Crystal, Symmetry, Method, Volume [Å³ per atom], observed
Co2 In1 Mn1, "P4/mmm, #123", r²SCAN, 13.5, -
Co1 O6 Pr2 Pt1, "P2₁/c, #14", r²SCAN+U, 12.5, -
In3 Se6 Sn1, "P2₁/m, #11", r²SCAN+rVV10, 25.6, -
As2 Cd2 Pb1, "P3̄m1, #164", r²SCAN+rVV10, 25.0, -
Ag1 Pd2 W1, "P4/mmm, #123", r²SCAN, 15.5, -
Cs1 I6 Na2 Pu1, "R3, #146", r²SCAN+rVV10, 43.0, -
Ag1 Br6 P1 Rb2, "Fm3̄m, #225", r²SCAN+rVV10, 30.1, -
Ca2PtSi3, P6/mmm, r²SCAN, 20.6, -
Ba5 O1 Sb3, "I4/mcm, #140", r²SCAN+rVV10, 36.8, -
KHg(SCN)3, P21/m, r²SCAN, 21.0, "volume 20.79 Å³/atom (293 K, diffraction)"
Al1 Ca2 In1 Se5, "Cmc2₁, #36", r²SCAN+rVV10, 24.3, -
Al3 Fe1 Ru4, "P4/mmm, #123", r²SCAN, 13.1, -
Ni2 Pd1 S4, "Fd3̄m, #227", r²SCAN, 16.0, -
Ni15 Zn2 Zr2, "R3̄m, #166", r²SCAN, 12.0, -
Au1 Co1 Na2 O4, "Amm2, #38", r²SCAN+U, 13.9, -
Sr4CrTa3O12, Im-3m, r²SCAN+U, 12.8, -
K2 Mn1 O8 Sn3, "R3m, #160", r²SCAN+U, 16.3, -
Fr2CrS2, Ibam, r²SCAN+rVV10, 33.4, -
Cu2 Fe1 Pt1, "I4̄m2, #119", r²SCAN, 12.8, -
Eu1 Ga2 O8 Si2, "P3̄, #147", r²SCAN, 14.2, -
Eu3 S6 U1, "R3̄, #148", r²SCAN+rVV10, 27.5, -
Cl6 Cr1 Hg1 Sb1, "P312, #149", r²SCAN+U+rVV10, 32.9, -
Al10 La2 Pd1, "I4/mmm, #139", r²SCAN, 20.2, -
F4 Na1 Sc1, "P3₁, #144", r²SCAN, 12.4, -
TiV6Cr2, C2/m, r²SCAN, 13.3, -
Bi1 In1 Mg2, "P4/mmm, #123", r²SCAN+rVV10, 24.6, -
C₁₂H₃₆AgBiI₁₂N₄, "P1̄, #2", r²SCAN+rVV10, 14.7, "volume 14.88 Å³/atom (100 K, diffraction)"
Al1 Co1 Ta4, "P4/mcc, #124", r²SCAN, 16.4, -
Ba3 Pd9 Sn2, "Immm, #71", r²SCAN, 23.1, -
Li1 Np1 O8 Sb2, "Cmmm, #65", r²SCAN, 12.6, -
monocarboaluminate (Ca₄Al₂(CO₃)(OH)₁₂·5H₂O), -, r²SCAN+rVV10, 8.4, volume 8.84 Å³/atom (diffraction)
C13H13NOS, Pc, r²SCAN+rVV10, 9.3, -